With DFT-PBEsol, we obtain for GaHfSi in Imma a mean atomic volume of 15.8 A^3/atom.
Calculations on tantalum trialuminide in P4/mmm with EAM (force field) (remark: doubtful: it relaxed to a cell whose proportions differ from the given one's by over 8%) yield a mean atomic volume of 17.2 A^3/atom. As measured, TaAl3 (I4/mmm) has a volume of 15.75 Å³/atom (293 K, diffraction).
With DFT (r2SCAN), we obtain for Cd2PbSeTe2 in Cm (+0.75% uniaxial strain along [010]) a mean atomic volume of 36.5 A^3/atom.
Calculations on SrZrO3 in P63/mmc with DFT (r2SCAN) yield a mean atomic volume of 14.8 A^3/atom. When SrZrO3 (Pnma) is measured, the volume is 13.79 Å³/atom (diffraction).
With DFT-PBEsol, we obtain for Al6Co4RhAg in I4/mmm a mean atomic volume of 12.3 A^3/atom.
With hybrid DFT (HSE06), we obtain for L12 triiron aluminide a mean atomic volume of 12.9 A^3/atom.
Calculations on SrHSCl in P63mc with DFT (r2SCAN) yield a mean atomic volume of 26.9 A^3/atom.
With DFT (r2SCAN), we obtain for Hf2Ca3O7 in I4/mmm a mean atomic volume of 13.9 A^3/atom.
With DFT-PBEsol, we obtain for ZnZr6P2 in P-62m a mean atomic volume of 18.6 A^3/atom.
With rVV10, we obtain for WSTe in Pm a mean atomic volume of 23.2 A^3/atom.
With DFT (r2SCAN), we obtain for ordered In0.75Al0.25Bi in Pm a mean atomic volume of 36.9 A^3/atom.
With MS0, we obtain for FrBa2F5 in I4/mmm a mean atomic volume of 22.8 A^3/atom.